At the LDA level, Ti6RuTeSe (No. 174) (remark: doubtful: it includes the strain energy of another functional's geometry) shows a ΔHf of -0.6 eV per atom.
At the SevenNet-l3i5 (machine-learned potential) level, Hf3ZrC2 (Pm) shows a ΔHf of -0.7 eV per atom.
According to LDA, BaCoCu2 (No. 166) (remark: doubtful: it includes the strain energy of another functional's geometry) has a ΔHf of 0.3 eV per atom.
According to RPA@r2SCAN, RuPtRhAl (No. 216) (remark: doubtful: it includes the strain energy of another functional's geometry) has a ΔHf of -0.2 eV per atom.
According to r²SCAN, NbTe2 (No. 194) (remark: doubtful: it includes the strain energy of another functional's geometry) has a ΔHf of -0.5 eV per atom.
According to PET-OMat-S (machine-learned potential), RuNi4 (No. 71) has a ΔHf of 0.1 eV per atom.
At the revTPSS level, PdNiSi2 (No. 99) (remark: doubtful: it includes the strain energy of another functional's geometry) shows a ΔHf of -0.5 eV per atom.
At the r²SCAN level, Ga4CO4 (Cmc21) shows a ΔHf of -1.5 eV per atom.
At the HSE06 level, ZnLi2SiTe4 (No. 121) (remark: doubtful: it includes the strain energy of another functional's geometry) shows a ΔHf of -0.6 eV per atom.
According to r²SCAN, Bi3Sb2Te2 (No. 12) has a ΔHf of 0.0 eV per atom.
According to PBEsol, Rb4HfS4 (No. 121) has a ΔHf of -1.3 eV per atom.
At the LDA level, NbSnS4 (No. 12) (remark: doubtful: it includes the strain energy of another functional's geometry) shows a ΔHf of -0.8 eV per atom.
According to RPA@r2SCAN, KYO2 (No. 194) has a ΔHf of -3.1 eV per atom.
According to RPA@r2SCAN, InAlB2N4 (No. 121) has a ΔHf of -0.5 eV per atom.
According to r2SCAN+rVV10, SiTe2 (No. 194) has a ΔHf of 0.3 eV per atom.
At the MACE-MPA-0+D3(BJ) (machine-learned potential) level, Sr4PBiO (No. 107) shows a ΔHf of -1.6 eV per atom.
According to SCAN, KGaSnS4 (No. 82) has a ΔHf of -0.9 eV per atom.
According to rMS-RPBEl, Zr4NbN5 (No. 166) has a ΔHf of -1.5 eV per atom.
At the PBEsol level, Hf2ZnAl (No. 38) shows a ΔHf of -0.3 eV per atom.
According to HSE06, NbIr2Al5 (No. 139) has a ΔHf of -0.8 eV per atom.
According to r²SCAN, zircon-type LuPO4 (I41/amd) has a ΔHf of -3.3 eV per atom. In experiments on LuPO4 (I41/amd), the formation enthalpy is -1956 kJ/mol (powder, 298.15 K, oxide-melt solution calorimetry).
At the rev-vdW-DF2 level, CrV2S6 (No. 12) shows a ΔHf of -0.9 eV per atom.
According to r2SCAN+rVV10, NbRu5PtAl5 (No. 119) has a ΔHf of -0.8 eV per atom.
According to PET-OMat-S (machine-learned potential), NbWCoAl6 (P2) has a ΔHf of -0.2 eV per atom.
At the r²SCAN level, La2Pt2Pd4B (No. 139) shows a ΔHf of -0.9 eV per atom.
At the HSE06 level, MgHg2Se3 (No. 164) (remark: doubtful: it includes the strain energy of another functional's geometry) shows a ΔHf of -0.5 eV per atom.
According to rev-vdW-DF2, Sn3Se5Te (No. 8) has a ΔHf of -0.1 eV per atom.
At the r²SCAN level, AgIn (No. 191) shows a ΔHf of 0.0 eV per atom.
At the PBEsol level, Ti4Rh4Sb3As (No. 215) shows a ΔHf of -0.8 eV per atom.
At the PET-OMAD-S (machine-learned potential) level, CdZn4S2Se3 (No. 44) shows a ΔHf of -0.7 eV per atom.
At the rev-vdW-DF2 level, Bi2S2Se (No. 160) shows a ΔHf of -0.4 eV per atom.
According to r²SCAN, NbNi3Si2 (No. 12) has a ΔHf of -0.6 eV per atom.